Simulation summary

Crystal; Space group; Case; Method; Remark; Result; lab value
monoclinic intermetallic Ag2Cu3; C2/m, no. 12; -; MACE-MPA-0 (machine-learned potential); -; incompressibility 107 GPa; -
Li3VO4; I-42m; -; GGA-PBEsol; -; V/N 11 Å³ per atom; Li3VO4 (Pmn21): volume 10.65 Å³/atom (diffraction)
monoclinic barium strontium platinum bromide BaSrPtBr; P21/m, no. 11; -; r²SCAN; -; V/N 33 Å³ per atom; -
rhombohedral BiKSeTe; R3m, no. 160; -; r²SCAN; -; V/N 34 Å³ per atom; -
monoclinic copper cadmium gallium telluride CuCdGaTe3; Cm, no. 8; -; GAM; without LO-TO splitting; top zone-centre optical mode 190 cm⁻¹; -
trigonal barium zinc silicide BaZn2Si2; P-3m1, no. 164; -; HISS+SOC; -; calculated band-gap energy 0.0 eV; -
LaMnAs; P4/nmm; -; HSE06+D3(BJ); doubtful; "Hill shear modulus 50.58 GPa; modulus of elasticity (Hill average) 124.8 GPa; single-crystal elastic constant C11 147.2 GPa; single-crystal elastic constant C12 64.53 GPa; single-crystal elastic constant C13 43.25 GPa; single-crystal elastic constant C33 117.3 GPa"; -
monoclinic Ag2S3Sb2Se3; Cm, no. 8; -; GGA-PBEsol; doubtful: the cell and its end members may not have kept one structure; mixing energy relative to AgSbSe3 and AgSbS3 in the Cmcm structure 7.508 meV/atom; -
rhombohedral ordered Si0.5Ge0.25Sn0.25; R3m, no. 160; (0001) biaxial strain, ε = +1.6%; r2SCAN+rVV10; doubtful: the gap is so narrow that the bands may be crossed or inverted; calculated lowest direct bandgap 0.089 eV; -
tetragonal Ca2CdF2Se2; P-4m2, no. 115; -; LDA; -; incompressibility 70 GPa; -
monoclinic As3B2In2Sb; Cm, no. 8; -; r²SCAN; -; V/N 21 Å³ per atom; -
hexagonal strontium zinc aluminum silicide Sr3ZnAl3Si2; P-62m, no. 189; -; GGA-PBEsol; -; "single-crystal elastic constant C44 51.71 GPa; Hill-averaged Poisson ratio 0.234; v_L (polycrystal) 5.177 km s⁻¹; S-wave velocity of the polycrystalline material 3.051 km s⁻¹; θ_D from elastic constants 356.8 K"; -
cubic intermetallic Hf2NbPt; Fm-3m, no. 225; -; rMS-RPBEl; -; calculated band-gap energy 0.0 eV; -
tetragonal intermetallic Ru2Ni3Ag; P4/mmm, no. 123; -; GGA-PBEsol; -; E_form 0.2 eV atom⁻¹; -
rhombohedral ordered Cd0.5Zn0.5Se; R3m, no. 160; (0001) biaxial strain, ε = -2%; r²SCAN; -; "lattice parameter a 4.076 angstrom; lattice constant c 20.91 angstrom; ρ 5.559 g cm⁻³; mean nearest-neighbour distance 2.489 angstrom; min. Se–1NN distance 2.437 angstrom; distance from selenium to the furthest atom in its first coordination sphere 2.636 angstrom"; -
monoclinic CdIO2Sb; P21/m, no. 11; -; r²SCAN; -; CBM effective mass 0.48 m₀; -
orthorhombic ScAsO4 (scandium orthoarsenate); Cmmm, no. 65; -; HSEsol; -; calculated band-gap energy 2.5 eV; -
BeZnSi2Sb3P; P1; -; HSE06; -; "hole conductivity effective mass (directional harmonic mean) 0.205 m₀; mixing energy relative to BeZnSi2P4 and BeZnSi2Sb4 in the I-4 structure 33.93 meV/atom"; -
orthorhombic calcium scandium germanide CaScGe2; Amm2, no. 38; in the YScGe2 lattice; GGA-PBEsol; -; electron-phonon resistivity at 300 K 35 μΩ-cm; -
trigonal intermetallic PdAuIn2; P-3m1, no. 164; (0001) biaxial strain, ε = -3%; GGA-PBEsol; -; lowest optical phonon frequency at Γ (imaginary shown as negative) 99.66 cm⁻¹; -
TiAl3-type Ga3Nb; -; uniaxially strained by +1.6% along [001], zero transverse strain; GGA-PBEsol; doubtful; "direction-averaged Drude plasma frequency 2.317 eV; ħω_p,c 2.460 eV"; -
ClF; P21/c; at 1.5 GPa; HSE06+D3; -; lowest optical phonon frequency at Γ (imaginary shown as negative) 55.76 cm⁻¹; -
cubic intermetallic LaCu4In; F-43m, no. 216; -; vdW-DF3-opt1; doubtful: the gap is so narrow that the bands may be crossed or inverted; calculated lowest direct bandgap 0.561 eV; -
monoclinic Br4CdCl2IrRb; C2, no. 5; (100) biaxial strain, ε = +3.6%; ωB97X; -; calculated lowest direct bandgap 8.371 eV; -
Ga2NAs; P3m1; -; SOGGA11; -; V/N 17 Å³ per atom; -
rhombohedral BBr2KMgO3Zn; R3, no. 146; -; r2SCAN+D3(BJ); doubtful: it includes the strain energy of another functional's geometry; mixing energy relative to KZn2BO3Br2 and KMg2BO3Br2 in the R32 structure -1.355 meV/atom; -
tetragonal intermetallic La2CaAl; P4mm, no. 99; -; HSE06; -; incompressibility 30 GPa; -
Al5Bi2As2Sb; R3m; -; B1WC; -; calculated lowest direct bandgap 0.685 eV; -
tetragonal cesium rubidium lithium selenide CsRbLi2Se2; P4mm, no. 99; -; PET-MAD-S 1.6 (machine-learned potential); -; V/N 28 Å³ per atom; -
Sc2Hf2O7; C2/m; -; r²SCAN; doubtful; CBM effective mass 1.97 m₀; -
tetragonal AsB2P; P-4m2, no. 115; superlattice, 1/1 stacking; CHGNet 0.3.0 (machine-learned potential); -; V/N 13 Å³ per atom; -
tetragonal AuLa2LiO2Te2; P-4m2, no. 115; (001) biaxial strain, ε = +1.5%; r²SCAN; -; low-frequency dielectric constant 22; -